First-principles data

Compound	Symmetry	System	Method	Remark	Result	measured
CoScGe	Pnma	-	PBE	-	a-axis lattice constant 6.503 angstrom; b-axis lattice constant 4.069 angstrom; lattice parameter c 7.012 angstrom	a = 6.482 Å (Guinier powder X-ray diffraction, on the paper's own axes)
ReTiTe$_{4}$	P$\bar{6}$m2	-	rev-vdW-DF2	-	a-axis lattice constant 3.681 angstrom; lattice parameter c 13.44 angstrom; volumetric mass density 7.838 g/cm3; average nearest-neighbor distance 2.744 angstrom	-
AgAl	R-3m	+1.2% biaxial strain in the (0001) plane	PBEsol	-	a-axis lattice constant 2.955 angstrom; lattice parameter c 13.07 angstrom; volumetric mass density 6.793 g/cm3; average nearest-neighbor distance 2.768 angstrom; minimum distance from Ag to its nearest neighbors 2.768 angstrom; maximum distance from Ag to its first-shell neighbors 2.955 angstrom	-
TmNi2B2C	No. 139	-	PBE	-	a-axis lattice constant 3.535 angstrom; lattice parameter c 10.38 angstrom; volumetric mass density 8.194 g/cm3; average nearest-neighbor distance 1.855 angstrom	a = 3.487, c = 10.586 Å (295 K, neutron diffraction)
Ir$_{2}$Co$_{3}$Cr$_{3}$	P$\bar{6}$m2	(0001) in-plane biaxial strain of +1.6%	LDA	-	a-axis lattice constant 5.156 angstrom; lattice parameter c 3.973 angstrom; volumetric mass density 13.02 g/cm3; average nearest-neighbor distance 2.465 angstrom; minimum distance from Co to its nearest neighbors 2.447 angstrom; maximum distance from Co to its first-shell neighbors 2.661 angstrom	-
double perovskite RuLa$_{2}$LiO$_{6}$	-	-	PBE	not the ground state	a-axis lattice constant 5.561 angstrom; b-axis lattice constant 5.779 angstrom; lattice parameter c 9.621 angstrom; volumetric mass density 6.330 g/cm3; average nearest-neighbor distance 2.071 angstrom; lattice angle β of the conventional cell 125.2 deg	a = 5.553, b = 5.601 Å (295 K, powder X-ray diffraction, on the paper's own axes)
Al$_{2}$Ga$_{3}$InP$_{2}$As$_{4}$	P1	under uniaxial strain of +1% in the [100] direction	PBEsol	-	a-axis lattice constant 6.996 angstrom; b-axis lattice constant 6.934 angstrom; lattice parameter c 6.919 angstrom; volumetric mass density 4.492 g/cm3; average nearest-neighbor distance 2.412 angstrom; minimum distance from As to its nearest neighbors 2.434 angstrom	-
HgBa$_{2}$H$_{6}$	I4/mmm	-	r2SCAN	-	a-axis lattice constant 4.375 angstrom; lattice parameter c 14.13 angstrom; volumetric mass density 5.908 g/cm3; average nearest-neighbor distance 2.250 angstrom	-
TiHfBa$_{2}$O$_{6}$	P4/mmm	P = 8 GPa	PBEsol	-	a-axis lattice constant 4.019 angstrom; lattice parameter c 7.977 angstrom; volumetric mass density 7.692 g/cm3; average nearest-neighbor distance 2.136 angstrom; mean distance between the hafnium site and the 6 closest atoms 2.030 angstrom	-
SnGeSi$_{6}$	Pm	under uniaxial strain of +0.75% in the [010] direction	PBEsol	-	a-axis lattice constant 6.829 angstrom; b-axis lattice constant 3.989 angstrom; lattice parameter c 6.842 angstrom; volumetric mass density 3.397 g/cm3; average nearest-neighbor distance 2.383 angstrom; minimum distance from Ge to its nearest neighbors 2.408 angstrom	-
NiNaKF$_{5}$	C2/m	-	PBE+U	-	a-axis lattice constant 12.52 angstrom; b-axis lattice constant 5.594 angstrom; lattice parameter c 7.178 angstrom; lattice angle β of the conventional cell 116.6 deg	-
TiZrSiGe	Pmm2	-	LDA	-	a-axis lattice constant 3.700 angstrom; b-axis lattice constant 7.396 angstrom; lattice parameter c 4.757 angstrom; volumetric mass density 6.118 g/cm3; average nearest-neighbor distance 2.604 angstrom	-
AuSbS$_{2}$	C2/m	-	PBE	-	a-axis lattice constant 7.014 angstrom; b-axis lattice constant 3.861 angstrom; lattice parameter c 7.346 angstrom; volumetric mass density 7.227 g/cm3; average nearest-neighbor distance 2.629 angstrom; lattice angle β of the conventional cell 117.8 deg	-
magnetite (Fe3O4)	Fd-3m	+2.4% uniaxial strain along [111]	PBE	not the ground state	a-axis lattice constant 8.547 angstrom; volumetric mass density 4.929 g/cm3; average nearest-neighbor distance 1.983 angstrom; minimum distance from Fe to its nearest neighbors 1.940 angstrom; maximum distance from Fe to its first-shell neighbors 2.086 angstrom; average lateral strain -0.695 %	unstrained Fe3O4 (Fd-3m): a = 8.39 Å; unstrained Fe3O4 (magnetite, Fd-3m): density 5.17 g/cm³
K2NaMn2O4	Fddd	-	PBE+U	-	a-axis lattice constant 6.252 angstrom; b-axis lattice constant 11.71 angstrom; lattice parameter c 16.22 angstrom	-
Cu$_{2}$Nb	P6$_{4}$22	P = 1.5 GPa	PBE	-	a-axis lattice constant 4.598 angstrom; lattice parameter c 7.005 angstrom; volumetric mass density 8.546 g/cm3; average nearest-neighbor distance 2.588 angstrom; minimum distance from Nb to its nearest neighbors 2.633 angstrom; maximum distance from Nb to its first-shell neighbors 2.699 angstrom	-
HfZrSi3	Cc	-3.6% biaxial strain in the (001) plane	r2SCAN	-	a-axis lattice constant 5.301 angstrom; b-axis lattice constant 12.81 angstrom; lattice parameter c 5.292 angstrom; volumetric mass density 7.317 g/cm3; average nearest-neighbor distance 2.538 angstrom; minimum distance from Si to its nearest neighbors 2.379 angstrom	-
Ti$_{3}$Hf$_{2}$N$_{5}$	Immm	-	r2SCAN	-	a-axis lattice constant 3.090 angstrom; b-axis lattice constant 4.372 angstrom; lattice parameter c 15.41 angstrom; volumetric mass density 9.103 g/cm3; average nearest-neighbor distance 2.151 angstrom; minimum distance from Hf to its nearest neighbors 2.178 angstrom	-
Li2NiV2O7	P21	-	PBE+U	-	a-axis lattice constant 5.354 angstrom; b-axis lattice constant 8.586 angstrom; lattice parameter c 8.237 angstrom; lattice angle β of the conventional cell 90.70 deg	-
cubic strontium titanium trioxide	-	under uniaxial strain of +1.5% in the [111] direction	PBE	-	a-axis lattice constant 3.952 angstrom; volumetric mass density 4.937 g/cm3; average nearest-neighbor distance 2.136 angstrom; minimum distance from O to its nearest neighbors 1.976 angstrom; maximum distance from O to its first-shell neighbors 1.976 angstrom; average lateral strain -0.344 %	unstrained SrTiO3 (cubic perovskite, Pm-3m): a = 3.905 Å (single crystal, XRD); unstrained SrTiO3 (isometric, Pm-3m): density 5.13 g/cm³ (single crystal)
HfZr2NbN4	R3m	-1.5% uniaxial strain along [0001]	PBEsol	-	a-axis lattice constant 3.195 angstrom; lattice parameter c 30.62 angstrom; volumetric mass density 9.380 g/cm3; average nearest-neighbor distance 2.230 angstrom; minimum distance from Nb to its nearest neighbors 2.210 angstrom; maximum distance from Nb to its first-shell neighbors 2.238 angstrom	-
NiSr$_{2}$Ge$_{3}$	Pnnm	-	PBE	-	a-axis lattice constant 11.76 angstrom; b-axis lattice constant 12.56 angstrom; lattice parameter c 3.968 angstrom	-
KC	I4$_{1}$/acd	-	PBEsol	-	a-axis lattice constant 7.506 angstrom; lattice parameter c 14.34 angstrom; volumetric mass density 1.681 g/cm3; average nearest-neighbor distance 2.114 angstrom; shortest K–X distance (X any atom) 2.962 angstrom	a = 7.569, c = 14.521 Å (diffraction), density 1.62 g/cm³ (X-ray)
rhombohedral KNbO3	R3m	started as R3m	PBEsol	-	a-axis lattice constant 5.658 angstrom; lattice parameter c 6.949 angstrom; volumetric mass density 4.655 g/cm3; average nearest-neighbor distance 2.070 angstrom; shortest Nb–X distance (X any atom) 1.900 angstrom	KNbO3 (orthorhombic, Amm2): density 4.621 g/cm³ (single crystal)
SnTiPbSrO$_{6}$	R3m	-	PBE	-	a-axis lattice constant 5.702 angstrom; lattice parameter c 14.07 angstrom; volumetric mass density 7.010 g/cm3; average nearest-neighbor distance 2.130 angstrom; minimum distance from Sr to its nearest neighbors 2.791 angstrom; maximum distance from Sr to its first-shell neighbors 2.939 angstrom	-
ReMo$_{3}$S$_{8}$	P$\bar{6}$m2	-	PBE+D3(BJ)	-	a-axis lattice constant 3.147 angstrom; lattice parameter c 24.02 angstrom; volumetric mass density 5.888 g/cm3; average nearest-neighbor distance 2.398 angstrom; minimum distance from Mo to its nearest neighbors 2.399 angstrom; maximum distance from Mo to its first-shell neighbors 2.401 angstrom	-
Co$_{2}$Si (dicobalt silicide)	P$\bar{6}$2m	P = 5 GPa	PBEsol	-	a-axis lattice constant 5.708 angstrom; lattice parameter c 3.396 angstrom; volumetric mass density 7.587 g/cm3; average nearest-neighbor distance 2.229 angstrom; average first-shell bond length around the Co site 2.438 angstrom	Co2Si (Pnma) at ambient pressure: density 7.28 g/cm³ (273 K)
ilmenite-type magnesium metagermanate	R$\bar{3}$	-	LDA	-	a-axis lattice constant 4.919 angstrom; lattice parameter c 13.61 angstrom; volumetric mass density 5.065 g/cm3; average nearest-neighbor distance 1.887 angstrom; minimum distance from Ge to its nearest neighbors 1.858 angstrom; maximum distance from Ge to its first-shell neighbors 1.944 angstrom	a = 4.937, c = 13.741 Å (298 K, X-ray powder diffraction), density 4.97 g/cm³ (ilmenite)
BaGe	Cmcm	-	PBE	-	a-axis lattice constant 5.076 angstrom; b-axis lattice constant 12.17 angstrom; lattice parameter c 4.340 angstrom; volumetric mass density 5.200 g/cm3; average nearest-neighbor distance 3.066 angstrom	a = 5.057, b = 11.942, c = 4.299 Å (diffraction, on the paper's own axes)
Sn2GeTe3	P-3m1	+2% uniaxial strain along [0001]	PBE	-	a-axis lattice constant 4.386 angstrom; lattice parameter c 11.14 angstrom; volumetric mass density 6.200 g/cm3; average nearest-neighbor distance 3.114 angstrom; minimum distance from Te to its nearest neighbors 3.039 angstrom; maximum distance from Te to its first-shell neighbors 3.196 angstrom	-
Cs2NaLaCl6	P4/mmm	at 8 GPa	r2SCAN	-	a-axis lattice constant 7.178 angstrom; lattice parameter c 5.249 angstrom; volumetric mass density 3.933 g/cm3; average nearest-neighbor distance 2.732 angstrom	Cs2NaLaCl6 (elpasolite, Fm-3m): density 3.26 g/cm³ (single crystal, Ce-doped)
Pb$_{2}$ScPS$_{6}$	Fm$\bar{3}$m	P = 8 GPa	PBEsol	-	a-axis lattice constant 9.088 angstrom; volumetric mass density 6.041 g/cm3; average nearest-neighbor distance 2.393 angstrom; minimum distance from Sc to its nearest neighbors 2.385 angstrom; maximum distance from Sc to its first-shell neighbors 2.385 angstrom; volume strain ε$_{V}$ -8.376 %	-